Simulation summary

DFT (LDA) gives Cs6S2ICl (P-6m2) a mean electron mass of 0.36 electron masses.
DFT (PBE) predicts that Sn2AgPd2 (P3m1) has a calculated band gap of 0.00 eV.
r²SCAN+rVV10 predicts that alpha-HFeO2 (uniaxial [100] strain of +1.5%) has a largest spin moment on one atom of 3.739 μB. In experiments on HFeO2 (Pnma), the ordered moment is 3.64 μB (for Fe, at 65 K, by neutron diffraction, on a powder).
DFT (PBE) predicts that Sc2PbHfO6 (R-3) (at 3 GPa) has a volume of 14.1 Å³ per atom.
DFT (PBE) predicts that TaLa3O7 (Cmmm) has a volume of 15.6 Å³ per atom.
DFT (PBE) predicts that ordered In0.75Al0.25As (R3m) (under biaxial strain of +1.5% in the (0001) plane) has an energy relative to the unstrained cell of 4.282 meV/atom and a mean in-plane stress, positive in tension of 1.600 GPa.
DFT (LDA) gives MnP-type nickel monosilicide (under biaxial strain of -1.2% in the (001) plane) a volume of 11.4 Å³ per atom. In the lab, unstrained NiSi (Pnma) shows a volume of 12.09 Å³/atom (diffraction).
DFT (PBE) gives PtNi3Si4 (Pm) (+1.5% biaxial strain in the (001) plane, other dimensions held) a density of states within about 0.2 eV of the Fermi level of 0.290 states/eV per atom, an energy relative to the unstrained cell of 6.980 meV/atom and a mean in-plane stress, positive in tension of 5.471 GPa.
DFT (PBEsol) gives ordered GeS0.5Se0.5 (R-3m) an elastic constant C44 of 72.88 GPa, a Poisson's ratio (Hill average) of 0.203, a longitudinal speed of sound in a polycrystal of 5.098 km/s, a transverse speed of sound in a polycrystal of 3.114 km/s and an elastic Debye temperature of 375.7 K.
PBE+D3(BJ) gives Al2S2Se (P-3m1) a hole mass (harmonic mean over directions) of 0.628 m_e, a shear modulus (Hill average) of 20.43 GPa, a Young's modulus (Hill average) of 51.74 GPa, an elastic constant C11 of 117.5 GPa and an elastic constant C12 of 32.55 GPa.
PBEsol+D3(BJ) gives Zn2CdMgS4 (P3m1) a mean electron mass of 0.17 electron masses.
PW91 gives Fe2CdSr3O6 (C2/m) (+1.6% biaxial (100) strain at constant perpendicular cell length) (remark: doubtful) a density of states within about 0.4 eV of the Fermi level of 0.273 states/eV per atom and a spin polarisation near the Fermi level of -53.79 %.
hybrid DFT (HSE06) gives Ba2BiTaO6 (R-3) (+2% biaxial strain in the (0001) plane) a calculated band gap of 3.57 eV. In experiments on Ba2BiTaO6 (R-3), the band gap is 3.2 eV (film, 40 nm, optical absorption).
HSE06@PBE gives YKO2 (R-3m) a calculated smallest direct gap of 5.702 eV.
DFT (LDA) gives KCrSe2 (R3m) a calculated band gap of 0.73 eV.
DFT (PBEsol) predicts that Fe2Si3 (P-4c2) (+2.25% biaxial strain in the (001) plane) (remark: doubtful: the gap is so narrow that the bands may be crossed or inverted) has a calculated band gap of 0.11 eV.